| compound | space group | method | remark | result | experiment |
|---|---|---|---|---|---|
| GaSbTe3 | No. 11 | MACE-MPA-0 (machine-learned potential) | - | formation energy -0.18 eV atom⁻¹ | - |
| Co3PdN | Pm-3m | HSE06 | - | elastic constant C44 48.79 GPa; largest local spin magnetic moment μ_spin 2.032 μ_B; polycrystalline Poisson's ratio ν (Hill average) 0.374; polycrystalline longitudinal elastic wave velocity vl 5.546 km s⁻¹; vt (polycrystal) 2.485 km s⁻¹; Debye temperature derived from elastic moduli 373.5 K | Co3PdN (Pm-3m): ordered moment 1.2 μB (film, for Co, magnetometry) |
| ordered Mg0.2Cd0.4Hg0.4O | No. 1 | PBEsol+D3(BJ) | doubtful: it includes the strain energy of another functional's geometry | formation energy -1.01 eV atom⁻¹ | - |
| BeHgZnS3 | No. 156 | r2SCAN | - | mean atomic volume 19.7 Å3/atom | - |